Computed values

formula & symmetry & functional & result & measured \\
\hline
BiI$_3$ (bismuth iodide) & Cmcm & r2SCAN+rVV10 & calculated VBM–CBM gap 1.95 eV & BiI3 (rhombohedral, R-3): band gap 1.78 eV (indirect) \\
Hf$_6$Sn$_3$C$_4$ (hafnium tin carbide) & P6$_3$/mmc & DFT-PBEsol & D$_{calc}$ 11.62 g/cm³; E$_{hull}$ (compound itself excluded from the hull) 20 meV per atom; density of states at the Fermi level 0.30 per eV per atom & - \\
KRu4Ga2As2 & I4/mmm & r2SCAN+rVV10 & D$_{calc}$ 7.74 g/cm³; E$_{hull}$ (compound itself excluded from the hull) 150 meV per atom; cohesive energy 4.69 eV atom⁻¹; density of states at the Fermi level 0.96 per eV per atom & - \\
L21 Co$_2$MnSi & - & DFT-r2SCAN & formation energy from the elements -0.49 eV atom⁻¹ & formation enthalpy -169 kJ/mol (at 298 K, by direct synthesis calorimetry) \\